First-principles data

With PBEsol, we obtain for BaAuSF (P4/nmm) a density of 8.011 g/cm³, a mean distance to the nearest neighbour of 2.631 Å, a lattice constant a of 4.200 Å, a lattice constant c of 9.055 Å and a mean distance from the Au site to its 4 nearest neighbours of 2.655 Å.

With r2SCAN, we obtain for NaCl-type NaBr (under an applied pressure of 4 GPa) a mean electron mass of 0.31 m_e.

With PBEsol, we obtain for LaRh3B2 (P6/mmm) a volume of 13 Å³/atom. When it is measured, the volume is 13.63 Å³/atom (diffraction).

Calculations on tetragonal Nb$_{4}$CN$_{3}$ (P4/mmm, No. 123) with PBEsol yield a density of 8.308 g/cm³, a mean distance to the nearest neighbour of 2.191 Å, a lattice constant a of 3.108 Å, a lattice constant c of 8.808 Å and a mean distance from the Nb site to its 6 nearest neighbours of 2.199 Å.

Calculations on AlB2-type MgB2 (P6/mmm) with PBE yield a volume of 10 Å³/atom. When it is measured, the volume is 9.68 Å³/atom (diffraction).

Calculations on cubic KAg$_{3}$Cl$_{4}$ (Pm$\bar{3}$m, No. 221) with PBE+D4 yield a hole mass (harmonic mean over directions) of 0.842 m_e.

Calculations on tetragonal TiSiC$_{2}$ (P$\bar{4}$m2, No. 115) (-2.4% isotropic strain within the (110) plane) with PBEsol yield a strain normal to the (110) plane of 3.170 %.

Calculations on trigonal NiAl$_{2}$ (P$\bar{3}$m1, No. 164) with LDA yield a density of states within about 0.2 eV of the Fermi level of 0.404 states/eV per atom and a mean Fermi velocity of 6.048 10⁵ m/s.

Calculations on tetragonal TaN (I4$_{1}$md, No. 109) with PET-OMAD-S (machine-learned potential) yield a volume of 11 Å³/atom. Experiment gives TaN (P6/mmm) a volume of 11.28 Å³/atom (diffraction).

With PBEsol, we obtain for rock salt BaSe a mean lattice thermal conductivity at 300 K of 8.192 W/(m K) and a mean lattice thermal conductivity at 300 K with a single isotope of each element of 8.403 W/(m K).

Calculations on tetragonal Sb$_{2}$AlNAs$_{2}$ (I$\bar{4}$m2, No. 119) with PBEsol yield a density of states within about 0.2 eV of the Fermi level of 0.378 states/eV per atom.

With HSE06@PBE, we obtain for tetragonal Sr$_{2}$ZnP$_{2}$ (I4/mmm, No. 139) a calculated smallest direct gap of 1.658 eV.

Calculations on hexagonal La$_{2}$O$_{3}$ (under an applied pressure of 8 GPa) with GW (G0W0 from PBE) yield a calculated smallest direct gap of 5.625 eV. Experiment gives La2O3 (C-form, Ia-3) an optical gap of 5.6 eV (film, onset of strong absorption, UV absorption edge).

With LDA, we obtain for hcp Ca (P6$_{3}$/mmc, No. 194) (relaxed from Cmcm) a volume of 38 Å³/atom. When Ca (Fm-3m) is measured, the volume is 43.34 Å³/atom (diffraction).

With GFN1-xTB (tight binding), we obtain for tetragonal ordered In$_{0.5}$Al$_{0.5}$P (P$\bar{4}$m2, No. 115) (uniaxial strain ε = +0.8% along [110]) an energy relative to the unstrained cell of 0.265 meV/atom and a uniaxial stress, positive in tension of 0.452 GPa.

With LDA, we obtain for B2 TiRu (Pm$\bar{3}$m, No. 221) a density of states within about 0.2 eV of the Fermi level of 0.275 states/eV per atom and a mean Fermi velocity of 6.838 10⁵ m/s.